Simulation summary

DFT-PBE predicts that Nb2CSi in Pmmn has a formation energy from the elements of -0.37 eV per atom.
DFT-PBEsol predicts that CdPbSe2 in P-4m2 has a reciprocal of the direction-averaged inverse hole effective mass of 0.642 mₑ.
DFT-PBE gives RuCo in C2/m a total magnetic moment per atom of 0.50 μB/atom.
DFT (LDA) gives TiPtS4 in P2/m (remark: doubtful: it includes the strain energy of another functional's geometry) a formation energy from the elements of -0.96 eV per atom.
SevenNet-0 (machine-learned potential) gives a two-dimensional (2D) nanosheet of TiZr2S4Se2 a formation energy from the elements of -1.37 eV per atom.
PBE+D3(BJ) gives tellurium in C2/m (remark: doubtful: it relaxed to a cell whose proportions differ from the given one's by over 8%) a D(E) averaged from about 0.2 eV below to about 0.2 eV above EF of 0.481 states/eV per atom and a Fermi-surface average of vF of 8.325 10⁵ m/s.
PET-OMAD-S+D3(BJ) (machine-learned potential) gives defect stannite zinc thiogallate a relative energy vs. the I-4 polymorph of 4.47 meV per atom.
DFT-PBE gives FeRh6B3 in Cm a total magnetic moment per atom of 0.39 μB/atom. Experimentally, FeRh6B3 (alloy, P63mc) has a saturation moment per atom of 0.36 μB (magnetisation measurement).
DFT (LDA) predicts that MnFe3 in C2/m has a total magnetic moment per atom of 0.00 μB/atom.
PBE+U predicts that Li2V6TlO12 in P-3 has a formation energy from the elements of -2.36 eV per atom.
rSCAN gives Sn2PbSi in R3m a formation energy from the elements of 0.22 eV per atom.
r2SCAN+rVV10 gives WMo3S8 in Pmm2 (remark: doubtful: two programs disagree under rev-vdW-DF2) a reciprocal of the direction-averaged inverse hole effective mass of 0.729 mₑ.
rSCAN predicts that Ti2HfMoC4 in C2/m (-1.2% uniaxial strain along [010]) has a D(E) averaged from about 0.2 eV below to about 0.2 eV above EF of 0.322 states/eV per atom.
EAM (force field) predicts that CuCo2Ni in P4/mmm has a volume of 11.2 Å^3/atom.
DFT-r2SCAN gives TiCr3S6 in R3 a total magnetic moment per atom of 0.40 μB/atom.
PBE+D3(BJ) predicts that ZrTiS4 in P-3m1 (+1% biaxial strain in the (0001) plane) (remark: without LO-TO splitting) has a highest Γ-point phonon frequency of 360 1/cm.
DFT (LDA) predicts that Ba3Ca3GaBiO2 in P-4m2 has a formation energy from the elements of -1.60 eV per atom.
DFT-PBEsol gives InGa2AlAs4 in P-4m2 (remark: without LO-TO splitting) a highest Γ-point phonon frequency of 365 1/cm.
DFT-PBE gives HfZrNbN3 in P3m1 (+1.5% uniaxial strain along [0001]) a D(E) averaged from about 0.2 eV below to about 0.2 eV above EF of 0.352 states/eV per atom and a tension-positive uniaxial stress of 4.531 GPa.
MACE-MPA-0+D3(BJ) (machine-learned potential) predicts that Pb2LaTaO6 in R-3 has a bulk elastic modulus of 114 GPa.
DFT-r2SCAN gives ScGaO3 in Cm a volume of 11.2 Å^3/atom.
DFT-PBE gives tantala in C2/m (+2% biaxial strain in the (100) plane) a cell length a of 8.662 Å, a b-axis length of 6.870 Å, a lattice parameter c of 6.067 Å, a crystallographic density Dx of 5.496 g/cm³, a mean NN distance of 1.898 Å and a smallest first-neighbour distance of oxygen of 1.871 Å. Measurements on unstrained Ta2O5 (phase not stated) find a density of 8.2 g/cm³ (given as specific gravity).
PET-OMat-S (machine-learned potential) gives indium nitride (+1.6% biaxial strain in the (0001) plane, other dimensions held) a strain energy of 6.905 meV per atom and a mean biaxial stress (tension positive) of 4.220 GPa.
PET-OMat-S (machine-learned potential) gives MnFeP2 in Cm a shear modulus (VRH average) of 101.0 GPa, an E_VRH of 250.5 GPa, a highest zone-center phonon frequency of the computed cell of 421.3 1/cm and an energy relative to the ordered Pmn21 structure of -3.274 meV per atom.
DFT-PBE predicts that Hf2TaNi2Si3 in Cm has a D(E) averaged from about 0.4 eV below to about 0.4 eV above EF of 0.439 states/eV per atom.
DFT-PBEsol gives AlInN2 in P3m1 (on the lattice of AlGaN2) (remark: without LO-TO splitting) a highest Γ-point phonon frequency of 890 1/cm.
revPBE+D3 predicts that GaAlAs2 in Cm (remark: doubtful: it includes the strain energy of another functional's geometry) has a formation energy from the elements of -0.44 eV per atom.
rSCAN gives SnGe in C2/m (remark: doubtful) a Fermi-surface average of vF of 9.092 10⁵ m/s.
EAM (force field) gives trititanium aluminide in P63/mmc (+1% uniaxial strain along [0001]) a strain energy of 0.974 meV per atom and a tension-positive uniaxial stress of 1.800 GPa.
PET-OMat-S (machine-learned potential) gives Cd6SnSe7 in I4/mmm a C44 of 24.34 GPa.
DFT-PBE gives BaPbH6 in R-3m (at 4 GPa) (remark: doubtful) a D(E) averaged from about 0.2 eV below to about 0.2 eV above EF of 0.019 states/eV per atom.
DFT-PBEsol predicts that InGaAl2N4 in P-6m2 (at 4 GPa) has a calculated band-gap energy of 1.41 eV.